Simulation summary

[DFT-PBEsol] trigonal Sc₂GaN₃ (scandium gallium nitride) [P3̄m1], biaxial ε_∥ = -0.5%, (0001) plane: E(ε) − E(0) = 0.980 meV per atom, mean in-plane stress σ_∥ (positive = tensile) = -2.565 GPa
[optB88-vdW] hexagonal B₂NSb [P6̄m2]: formation energy per atom = 1.55 eV/atom
[DFT-PBEsol] monoclinic ordered GaAs₀.₅P₀.₅ [Cm]: volume = 21.3 Å^3/atom
[LAK] Lu2Ru2GeSi [Pmn21] (remark: doubtful: it includes the strain energy of another functional's geometry): formation energy per atom = -0.82 eV/atom
[DFT-r2SCAN] Ag3Cu3Sn2 [Pm], +0.8% biaxial strain in the (001) plane: calculated E_gap = 0.00 eV
[SevenNet-0 (machine-learned potential)] CaCo2ZrO6 [P4/mmm] (remark: without LO-TO splitting): highest optical phonon frequency at Γ = 691 1/cm
[DFT (LDA)] rhombohedral Fe₂Co₄InSi (iron cobalt indium silicide) [R3̄m] (remark: doubtful): density of electronic states g(E) within roughly 0.2 eV on either side of the Fermi level = 0.458 states/eV per atom, spin polarization near the Fermi level = -15.86 %
[DFT-PBEsol] tetragonal HgNd₂GeO₆ [P4/mmm]: volume = 13.2 Å^3/atom
[DFT-PBE] trigonal Ti₂Si₃C₅ [P3m1]: a-axis length = 3.186 Å, unit cell dimension c = 13.20 Å, volumetric mass density = 3.436 g/cm3, mean nearest-neighbour (NN) spacing = 1.935 Å
[DFT-r2SCAN] diamond-cubic germanium: volume = 22.9 Å^3/atom [expt.: volume = 22.63 Å³/atom (diffraction)]
[DFT-PBE] trigonal BaSr₂Ti₃O₉ (barium strontium titanium oxide) [P3̄m1], biaxial ε_∥ = +1%, (0001) plane: calculated E_gap = 1.68 eV
[DFT-PBE] monoclinic ordered Ga₀.₈Al₀.₂As [Cm], +2% strain applied along the [010] axis: a-axis length = 13.48 Å, b-axis lattice constant = 4.162 Å, unit cell dimension c = 9.943 Å, volumetric mass density = 4.676 g/cm3, mean nearest-neighbour (NN) spacing = 2.494 Å, shortest Al–neighbor distance in the first coordination shell = 2.484 Å